As measured, FeGa2S4 (P-3m1) has a volume of 19.91 Å³/atom (diffraction). When FeGa2S4 (iron gallium sulfide) (space group P-42m) is calculated with HSE06 (remark: not the ground state), the atomic volume is 21.4 Å³ per atom.
We ran HSEsol on TiSTe (space group P6_3mc) and found that its calculated band gap is 0.00 eV.
We ran LDA on Pb2Hg2Zn3Te7 (space group R3m) and found that its conduction-band effective mass is 0.14 m₀.
We ran HSE06 on Ga3In2N4Sb (space group R3m) and found that its ΔEf is 0.00 eV atom⁻¹.
We ran GGA-PBEsol on intermetallic NbRh2Pt (space group P4/mmm) and found that its Debye temperature from elastic constants is 447.9 K.
When Sc2MgGeO6 (space group R3) is calculated with SevenNet-0+D3(BJ) (machine-learned potential), the C44 is 82.13 GPa, the polycrystalline Poisson's ratio ν (Hill average) is 0.293, the aggregate compressional wave velocity VP is 7.865 km s⁻¹, the transverse sound velocity vt of the polycrystalline aggregate is 4.254 km s⁻¹ and the Debye temperature from elastic constants is 641.3 K.
As measured, CaTe (Fm-3m) has an optical gap of 4.1 eV. When B1 CaTe is calculated with HSE06, the calculated band gap is 2.34 eV.
When Sr3SSe2 (space group P-3m1) is calculated with LDA, the ΔEf is -2.18 eV atom⁻¹.